Formula	Symmetry	Method	V/N [Å³ per atom]	observed
SrPtIn<sub>2</sub> intermetallic	Cmcm	MACE-MPA-0 (machine-learned potential)	25.1	-
cobalt lithium copper oxide (Co<sub>2</sub>LiCuO<sub>8</sub>)	Immm	DFT (PBE)	9.8	-
Al<sub>2</sub>In<sub>2</sub>AsSb<sub>3</sub>	Amm2	PET-OMAD-S (machine-learned potential)	30.0	-
hexagonal iron selenide	P6<sub>3</sub>/mmc	DFT (PBE)	15.9	volume = 17.06 Å³/atom (diffraction)
indium aluminum antimonide (InAlSb<sub>2</sub>)	P3m1	r2SCAN meta-GGA	32.3	-
TaNbAsP	Imm2	PET-OMat-S (machine-learned potential)	16.9	-
Fe<sub>2</sub>Co intermetallic	Fmmm	EAM (force field)	11.5	-
V<sub>2</sub>SeS	Pmmn	SevenNet-0 (machine-learned potential)	15.3	-
AuCu<sub>3</sub>OS	R3m	DFT (PBE)	17.6	-
MgAl intermetallic	Pmma	AM05	18.8	-
Y2S3	Pbcn	r2SCAN meta-GGA	24.4	Y2S3 (P21/m): volume = 23.57 Å³/atom (293 K, diffraction)
Sn<sub>2</sub>BiSb<sub>3</sub>Te<sub>8</sub>	Pm	r2SCAN meta-GGA	33.0	-